DFT results

Crystal; Symmetry; System; Functional; Remark; net magnetic moment μ [μB per atom]; lab value
TaCo2Al; Fm-3m; -2.25% biaxial strain in the (001) plane, other dimensions held; DFT-HSE06; -; 0.50; unstrained TaCo2Al (Fm-3m): saturation moment per atom = 0.375 μB
VSnS₂Se₂; P3̄m1, no. 164; -; r²SCAN+rVV10; -; 0.18; -
Fe₂CoNi₃; P2/m, no. 10; same cell size and shape as Fe₂CoPt₃; DFT-HSE06; doubtful: the cell isn't fully relaxed; 1.87; -
BaTiMnAs2O; Pmmm; -; DFT-HSE06; -; 0.79; -
Pt₂NiGa; P4/mmm, no. 123; +6.75% [001]/[100] shear strain; DFT-r2SCAN; -; 0.22; -
MoVS₂Se₂; P3m1, no. 156; at p = 3 GPa; r²SCAN+D3(BJ); -; 0.16; -
Ba₂RuInO₆; Fm3̄m, no. 225; -; PBEsol+SOC; not the ground state; 0.30; -
La₂FeSn; R3m, no. 160; -; PBEsol+SOC; not the ground state; 0.36; -
CuPtF6; R-3; -; DFT-r2SCAN; -; 0.12; -
TaNiAl; P6̄m2, no. 187; same cell size and shape as TaNiGa; DFT-r2SCAN; -; 0.09; -
VSe; P63/mmc; +2% uniaxial strain along [0001]; BLYP; not the ground state; 1.48; -
Ni2SnO4; Fd-3m; -; PBEsol+U; not the ground state; 0.57; -
BiCrO₃; R3̄c, no. 167; -; DFT-HSE06; not the ground state; 0.60; BiCrO3 (C2/c): saturation moment per atom = 0.01 μB (in a saturating field, approximate weak net moment of antiferromagnet, below 120 K)
MnCuPt₈; P4/m, no. 83; -; mBEEF; not the ground state; 0.47; -
VTe2; P-3m1; -; r²SCAN+SOC; doubtful: the cells may be in different spin or electronic states, so their differences needn't come from the stated change; 0.44; -
NaFeO3; R-3; -; BEEF-vdW; -; 0.00; -